Calculated properties

CsKTeCl6 (F-43m), +4.5% biaxial strain in the (111) plane, other dimensions held by vdW-DF-C09 → hole mass (harmonic mean over directions) 1.893 m_e, energy relative to the unstrained cell 16.17 meV/atom, mean in-plane stress, positive in tension 1.782 GPa
NiKP3O9 (R3) by HSE06 → calculated band gap 6.12 eV
PtIrGeSi (Pm), +1.5% biaxial strain parallel to (001) by BLYP → density of states within about 0.2 eV of the Fermi level 0.178 states/eV per atom
In13Pd7Fe6 (R-3) by PBE → volume 17.9 Å³/atom
CdZnTe2 (R3m), at 1 GPa by revPBE → calculated band gap 0.80 eV
SnZrS4, nanosheet by AM05 → calculated smallest direct gap 0.828 eV
cubic lead zirconium oxide (Pm-3m) by B3LYP → calculated smallest direct gap 3.936 eV
niobium(IV) telluride, nanosheet by PBEsol → work function 5.05 eV
Rh (Fm-3m) by r2SCAN → density of states within about 0.2 eV of the Fermi level 1.247 states/eV per atom, mean Fermi velocity 6.343 10⁵ m/s, shear modulus (Hill average) 161.2 GPa, Young's modulus (Hill average) 406.1 GPa, elastic constant C11 444.9 GPa, elastic constant C12 199.9 GPa [experimental value: shear modulus 153 GPa, Young's modulus 378.54 GPa, C11 413 GPa (single crystal), C12 194 GPa (single crystal)]
TiSiC2 (P63mc), -4.5% uniaxial strain along [1-100], other dimensions held by PW91 → hole mass (harmonic mean over directions) 0.449 m_e
W2CuLi2O8 (P-1) by PBE+U → magnetic moment 0.08 μB/atom
IrPd2NiSi4 (Pm) by PBE → volume 14.2 Å³/atom
Ni6MgAlC2 (P4/mmm) by PBE → volume 10.9 Å³/atom
AlGa2ScN4 (P-42m), +0.5% biaxial strain parallel to (001) by PBE → hole mass (harmonic mean over directions) 1.661 m_e
MoW3S8 (Pmm2), -1.2% biaxial strain parallel to (010) by GFN1-xTB (tight binding) → energy relative to the unstrained cell 3.525 meV/atom, mean in-plane stress, positive in tension -2.808 GPa
Sn5CdO6 (Pm) by rVV10 → volume 18.4 Å³/atom
AlGa2As3 (Imm2), +2% strain applied along the [010] axis by PET-OMAD-S (machine-learned potential) (remark: without LO-TO splitting) → highest zone-center phonon 341 cm-1
NbSi7C8 (P3m1) by LDA → density of states within about 0.4 eV of the Fermi level 0.127 states/eV per atom
GaAlInYO6 (R3), +1% (0001) biaxial strain, out-of-plane dimension fixed by PET-OMat-S (machine-learned potential) → energy relative to the unstrained cell 3.069 meV/atom, mean in-plane stress, positive in tension 4.370 GPa
LiAuO (Fddd), -0.75% uniaxial strain along [100] by optB88-vdW (remark: doubtful: it relaxed to a cell whose proportions differ from the given one's by over 8%) → calculated band gap 0.59 eV
Cd2MgPAs (P3m1), uniaxial [11-20] strain of +3.6%, laterally clamped by MACE-MPA-0 (machine-learned potential) → lowest optical phonon at the zone centre (negative if imaginary) 39.53 cm⁻¹
K2Sb2HfS6 (P-3) by PBEsol → calculated band gap 1.79 eV
InSbSe2Te (R3m), -1% biaxial strain parallel to (0001) by PBEsol+D3 (remark: doubtful: the gap is so narrow that the bands may be crossed or inverted) → calculated band gap 0.09 eV
Al5WTi2 (Pmm2), -1% biaxial strain parallel to (001) by PBE → density of states within about 0.2 eV of the Fermi level 0.582 states/eV per atom
InCuPd2 (P-6m2) by PBEsol → density 9.309 g/cm³, mean distance to the nearest neighbour 2.572 Å, lattice constant a 3.755 Å, lattice constant c 5.715 Å, mean distance from the In site to its 6 nearest neighbours 2.650 Å
NiVHf2Si4 (Pm) by r2SCAN → volume 15.4 Å³/atom
elemental selenium (Pbam) by PBE → density 5.108 g/cm³, mean distance to the nearest neighbour 2.374 Å, lattice constant a 4.428 Å, lattice constant b 8.281 Å, lattice constant c 2.801 Å, mean distance from the Se site to its 6 nearest neighbours 2.969 Å [experimental value: Se (phase not stated): density 4.79 g/cm³ (at STP)]
R8 Si (R-3) by PW91 → volume 18.3 Å³/atom [experimental value: Si (Fd-3m): volume 20.02 Å³/atom (diffraction)]
Mn2STe (P21/m), uniaxial [001] strain of -2.4%, laterally clamped by PBE → magnetic moment 0.00 μB/atom
MoGe3 (Pm-3n) by SCAN → density of states within about 0.2 eV of the Fermi level 0.484 states/eV per atom
SnIn2CuO6 (P-6m2), under 10 GPa by r2SCAN → largest spin moment on one atom 0.715 μB
trigonal LN, +3% biaxial strain parallel to (0001) by PET-MAD-S 1.6 (machine-learned potential) → lowest optical phonon at the zone centre (negative if imaginary) 137.1 cm⁻¹